Computed values

compound  symmetry  system  functional  result  measured
ZrN  P63/mmc  -  PBEsol  density 6.356 g/cm³; lattice constant a 3.738 Å; lattice constant c 4.544 Å  ZrN (cubic, Fm-3m): density = 7.09 g/cm³ (298 K)
WSiC2  P3m1  P3m1 ordered phase, 12% dissimilar pairs  PBEsol  density 8.550 g/cm³; mean distance to the nearest neighbour 1.942 Å; lattice constant a 3.095 Å; lattice constant c 22.09 Å  -
Cu2InScO4  P-3m1  -  PBEsol  density 5.598 g/cm³; mean distance to the nearest neighbour 1.897 Å; lattice constant a 3.244 Å; lattice constant c 11.42 Å; mean distance from the Sc site to its 6 nearest neighbours 2.118 Å  -
TaNbAs2O10  Pm  -  r2SCAN  density 6.095 g/cm³; mean distance to the nearest neighbour 1.828 Å; lattice constant a 3.720 Å; lattice constant b 3.569 Å; lattice constant c 12.09 Å; β of the conventional cell 97.76 °  -
In2O  Pn-3m  -  PBE  density 6.012 g/cm³; mean distance to the nearest neighbour 2.225 Å; lattice constant a 5.139 Å; mean distance from the In site to its 2 nearest neighbours 2.225 Å  In2O (phase not stated): density = 6.99 g/cm³
FeTe2  P63/mmc  -  rev-vdW-DF2  density 7.307 g/cm³; mean distance to the nearest neighbour 2.606 Å; lattice constant a 3.592 Å; lattice constant c 12.65 Å; shortest distance from Fe to another atom 2.606 Å  FeTe2 (marcasite, Pnnm): density = 8.07 g/cm³ (from X-ray cell)
HfGe3O8  C2/m  -  PBE  density 6.887 g/cm³; mean distance to the nearest neighbour 1.935 Å; lattice constant a 9.110 Å; lattice constant b 6.045 Å; lattice constant c 4.593 Å; β of the conventional cell 91.03 °  -
InBiGe2P4  I-4  -  PBE  density 5.046 g/cm³; mean distance to the nearest neighbour 2.474 Å; lattice constant a 6.487 Å; lattice constant c 9.275 Å; mean distance from the In site to its 4 nearest neighbours 2.720 Å  -
Ca6Bi3Br2Cl  P31m  -  r2SCAN  density 4.003 g/cm³; mean distance to the nearest neighbour 2.976 Å; lattice constant a 8.187 Å; lattice constant c 7.595 Å; mean distance from the Bi site to its 6 nearest neighbours 3.146 Å  -
tetragonal BaNi2As2  I4/mmm  -  PBE  density 6.597 g/cm³; mean distance to the nearest neighbour 2.582 Å; lattice constant a 4.139 Å; lattice constant c 11.89 Å; mean distance from the Ba site to its 16 nearest neighbours 3.536 Å  a = 4.136, c = 11.66 Å (ThCr2Si2 type, single crystal, 200 K, single-crystal neutron diffraction)
Ga2AlAs3  P3m1  P3m1 ordered phase, 33% dissimilar pairs  PBE  density 4.574 g/cm³; mean distance to the nearest neighbour 2.483 Å; lattice constant a 4.049 Å; lattice constant c 20.00 Å  -
rocksalt AgCl  Fm-3m  -  PBEsol  density 5.878 g/cm³; mean distance to the nearest neighbour 2.725 Å; lattice constant a 5.451 Å; mean distance from the Cl site to its 6 nearest neighbours 2.725 Å  density = 5.56 g/cm³ (single crystal, 293 K), a = 5.55 Å (298 K)
HfMoNbS6  P3m1  -  PBE+D3(BJ)  density 5.512 g/cm³; mean distance to the nearest neighbour 2.471 Å; lattice constant a 3.379 Å; lattice constant c 17.05 Å; mean distance from the Mo site to its 6 nearest neighbours 2.444 Å  -
scheelite-type AgTcO4  -  -  PBEsol  density 5.721 g/cm³; mean distance to the nearest neighbour 1.844 Å; lattice constant a 5.258 Å; lattice constant c 11.33 Å; mean distance from the Ag site to its 8 nearest neighbours 2.496 Å  a = 5.303, c = 11.81 Å (100 K, diffraction)
SbBN2  P-6m2  -  rev-vdW-DF2  density 5.502 g/cm³; mean distance to the nearest neighbour 1.940 Å; lattice constant a 3.360 Å; lattice constant c 4.958 Å; mean distance from the Sb site to its 3 nearest neighbours 1.940 Å  -
t-ZrO2  -  -  PBE  density 5.905 g/cm³; lattice constant a 3.623 Å; lattice constant c 5.280 Å  density = 6.1 g/cm³ (tetragonal), a = 5.11 Å (tetragonal, face-centred fluorite-type cell)